## rhombohedral InGaS3 (R3c), +3% equibiaxial strain in (0001), other strain components zero
PBEsol+D3(BJ) results
calculated bandgap: 0.00 eV
observed: unstrained InGaS3 (P61): band gap 2.73 eV (imaging spectroscopic ellipsometry)

## monoclinic Zr2N2O (Pm)
HSE06@PBE results
remark: doubtful: the step to a band edge, which was taken from another method's bands, may not hold here
calculated bandgap: 0.00 eV

## wurtzite CdS (P63mc), at 1 GPa
HSE06@PBE results
calculated bandgap: 2.04 eV
observed: CdS (P63mc) at ambient pressure: band gap 2.5 eV (298 K)

## HfZrO4 (Pmmn), +1% uniaxial strain along [100], other dimensions held
DFT (PBE) results
calculated bandgap: 4.12 eV

## trigonal YGaInN3 (P3m1), lattice fixed to that of YScInN3
GW (G₀W₀@PBE) results
calculated bandgap: 1.43 eV

## tetragonal PbCdS2 (P4/mmm)
rVV10 results
calculated bandgap: 0.00 eV

## orthorhombic LuSc2N3 (Immm)
r2SCAN meta-GGA results
calculated bandgap: 0.27 eV

## InGaAl3N5 (R3m), +2% biaxial strain in the (0001) plane
r2SCAN meta-GGA results
calculated bandgap: 1.65 eV

## trigonal lanthanum scandium oxide (P3m1)
HSE06 hybrid DFT results
calculated bandgap: 5.08 eV
observed: LaScO3 (Pnma): band gap 6.0 eV (onset of optical conductivity)

## orthorhombic V2GeO4F2 (Pnma), -2% (100) biaxial strain
HSE06 hybrid DFT results
remark: doubtful: the cells may differ in a second way, such as a distortion that only some of them made, so their differences needn't come from the stated change
calculated bandgap: 2.71 eV

## monoclinic Li6NBr3 (C2/m)
HSE06@PBE results
calculated bandgap: 3.43 eV

## SiO2 (I-4), +1.5% biaxial strain in the (110) plane, other dimensions held
PBE+D3 results
calculated bandgap: 5.55 eV
observed: unstrained SiO2 (quartz, P3121): band gap 9.0 eV (approximate)

## monoclinic YAl2BN4 (Pm)
HSE06 hybrid DFT results
calculated bandgap: 3.13 eV

## PbCl2-type barium dichloride
HSE06@PBE results
calculated bandgap: 6.33 eV

## monoclinic NbVW2 (P2/m), +2.4% strain along the [010] axis, no transverse cell relaxation
SCAN results
calculated bandgap: 0.00 eV

## MgHgTe2 (P3m1)
GW (G₀W₀@LDA) results
calculated bandgap: 0.68 eV

## orthorhombic CsAuTe (Pmma)
DFT (PBEsol) results
calculated bandgap: 1.04 eV

## cubic perovskite calcium metastannate (Pm-3m)
RPBE results
calculated bandgap: 0.67 eV
observed: CaSnO3 (Pnma): band gap 4.4 eV (powder, diffuse reflectance)

## antifluorite dipotassium telluride, strained +5.4% in shear between [001] and [110]
HSE06@PBE results
calculated bandgap: 2.75 eV

## wurtzite GaN (P63mc), at 10 GPa
HSE06 hybrid DFT results
calculated bandgap: 3.61 eV
observed: GaN (P63mc) at ambient pressure: band gap 3.5 eV (bulk)

## orthorhombic TiNbSi2 (Immm), -3.6% [010] uniaxial strain
optB88-vdW results
calculated bandgap: 0.00 eV

## orthorhombic Pd2GeSi (Pmn2_1)
DFT (PBEsol) results
calculated bandgap: 0.00 eV

## tetragonal GdRu2Si2 (I4/mmm)
PBEsol+U results
calculated bandgap: 0.00 eV

## monoclinic Ga4Al2As5Sb (Pm)
GW (G₀W₀@PBEsol) results
calculated bandgap: 0.95 eV

## monoclinic Pb2Ge2Se3Te3 (Cm), +4.5% [010] uniaxial strain
DFT (PBE) results
calculated bandgap: 0.00 eV

## tetragonal RbCuO (I4/mmm), relaxed from I4/mmm
DFT (PBE) results
calculated bandgap: 1.16 eV

## cubic Y4Sb2Te3 (P-43m), at 4 GPa
DFT (PBEsol) results
calculated bandgap: 0.00 eV

## orthorhombic LuSBr (Pmmn)
HSE03 results
calculated bandgap: 3.63 eV

## orthorhombic Sn2Cd2SeTe3 (Pmm2)
RPBE results
calculated bandgap: 0.00 eV

## Ba2SI2 (Ibam), +3% uniaxial strain along [010], other dimensions held
HSE06@PBE results
calculated bandgap: 3.70 eV

## BaSrZr2O6 (Fm-3m)
PBE0@PBE results
calculated bandgap: 5.86 eV

## orthorhombic lead zirconate titanate 50/50 (Pmm2), +1% (010) biaxial strain
RPBE results
calculated bandgap: 2.34 eV